First-principles data

At the r²SCAN level, a substitutional vanadium impurity at the W site in WAl12 in No. 204 (1/4 substitution) (remark: doubtful) shows a substitution energy of 0.03 eV.
As measured, bulk LaNiO3 (R-3c) has a band gap of 0 eV (a metal, no gap). According to HSE06, the (11-20) surface plane of rhombohedral LaNiO3 (5.4 Å thick layer) has a calculated band gap of 1.12 eV.